Task: estimate the PBEsol result for scheelite-type SrZnF4.
Answer: lowest q = 0 optical phonon frequency ν_opt (minus sign if imaginary) 65.87 cm^-1, average ε∞ 2.354, zero-frequency electronic refractive index (directional average) 1.534 and optical birefringence (extraordinary minus ordinary) -0.006
When it is measured, the refractive index is 1.455 (at 589 nm).

Task: estimate the rVV10 result for LaBr2 (lanthanum(II) bromide) (space group R3m) ((0001) plane strained biaxially by +2.4%, remaining dimensions unchanged).
Answer: lowest q = 0 optical phonon frequency ν_opt (minus sign if imaginary) 84.20 cm^-1

Task: estimate the r2SCAN result for BeCd3S2Se2 (space group R3m) (+1% biaxial strain in the (10-10) plane).
Answer: lowest q = 0 optical phonon frequency ν_opt (minus sign if imaginary) 29.48 cm^-1

Q: What does MEAM (force field) give for Mn2Fe3 (space group Fmmm)?
A: The lowest q = 0 optical phonon frequency ν_opt (minus sign if imaginary) is 59.33 cm^-1.

Task: estimate the MACE-MPA-0+D3(BJ) (machine-learned potential) result for alpha-elemental nitrogen (space group Pa-3) (remark: doubtful: the result may have an error that comes from the set-up or the analysis).
Answer: lowest q = 0 optical phonon frequency ν_opt (minus sign if imaginary) 33.07 cm^-1

Task: estimate the PET-MAD-S 1.6 (machine-learned potential) result for InAsSSe3 (space group P1).
Answer: lowest q = 0 optical phonon frequency ν_opt (minus sign if imaginary) 46.57 cm^-1

Q: What does PBEsol give for Ra2TlTaO6 (space group Fm-3m)?
A: The lowest q = 0 optical phonon frequency ν_opt (minus sign if imaginary) is 48.10 cm^-1, the average ε∞ is 5.506, the zero-frequency electronic refractive index (directional average) is 2.347 and the optical birefringence (extraordinary minus ordinary) is 0.000.

Q: What does r2SCAN give for AgZn2AlTe4 (space group I-42m)?
A: The lowest q = 0 optical phonon frequency ν_opt (minus sign if imaginary) is 43.67 cm^-1, the average ε∞ is 7.815 and the zero-frequency electronic refractive index (directional average) is 2.796.

Task: estimate the r2SCAN+D3(BJ) result for antifluorite dilithium oxide.
Answer: lowest q = 0 optical phonon frequency ν_opt (minus sign if imaginary) 485.2 cm^-1, average ε∞ 2.731, zero-frequency electronic refractive index (directional average) 1.653 and optical birefringence (extraordinary minus ordinary) 0.000
In the lab, it shows an electronic permittivity of 2.68 (infrared reflectivity) and a refractive index of 1.644 (at 589.3 nm, 293 K).

Q: What does PET-MAD-S 1.6 (machine-learned potential) give for Sc2HfZn (space group P4/mmm)?
A: The lowest q = 0 optical phonon frequency ν_opt (minus sign if imaginary) is 101.2 cm^-1.

Q: What does LDA give for N2SeS2O2 (space group C2/c) (at 2 GPa)?
A: The lowest q = 0 optical phonon frequency ν_opt (minus sign if imaginary) is 54.25 cm^-1.

Q: What does PET-MAD-S 1.6 (machine-learned potential) give for BaAsF (space group Cmcm) (-1% (001) biaxial strain)?
A: The lowest q = 0 optical phonon frequency ν_opt (minus sign if imaginary) is 75.85 cm^-1.

Task: estimate the PET-OMat-S (machine-learned potential) result for Cu4SnGeS6 (space group Cm).
Answer: lowest q = 0 optical phonon frequency ν_opt (minus sign if imaginary) 53.73 cm^-1

Q: What does HSE06 give for NiSiO3 (nickel metasilicate) (space group R-3) (-2.25% [0001] uniaxial strain)?
A: The lowest q = 0 optical phonon frequency ν_opt (minus sign if imaginary) is 214.3 cm^-1.

Task: estimate the PBEsol result for In2ZrF6 (space group C2/m) (+2% [100] uniaxial strain).
Answer: lowest q = 0 optical phonon frequency ν_opt (minus sign if imaginary) 37.60 cm^-1, average ε∞ 3.307 and zero-frequency electronic refractive index (directional average) 1.818

Q: What does PBEsol give for HfZn2Ge (space group P4/mmm)?
A: The lowest q = 0 optical phonon frequency ν_opt (minus sign if imaginary) is 108.7 cm^-1, the phonon contribution to the basal-plane electrical resistivity at room temperature is 12.06 μΩ cm, the phonon-limited resistivity along the c axis at room temperature is 14.56 μΩ cm, the λe-ph is 0.460 and the electronic mean free path ℓ at room temperature is 8.668 nm.